r²SCAN gives CrAs2 (chromium diarsenide) (C2/m, No. 12) (under uniaxial strain of +1.5% in the [001] direction) a lowest ω_opt(Γ) (< 0 if imaginary) of 135.6 cm-1.
PBEsol gives Al5O3P3 (Pmm2, No. 25) a lowest ω_opt(Γ) (< 0 if imaginary) of 86.11 cm-1.
PBEsol predicts that NbS (niobium(II) sulfide) (P-6m2, No. 187) has a cell volume per atom of 15.2 Å³ per atom. Experimentally, it has a volume of 15.55 Å³/atom (diffraction).
r²SCAN predicts that Cs3Po2S2Ta (Fmm2, No. 42) (remark: without LO-TO splitting) has an ω_max(Γ) of 436 cm-1.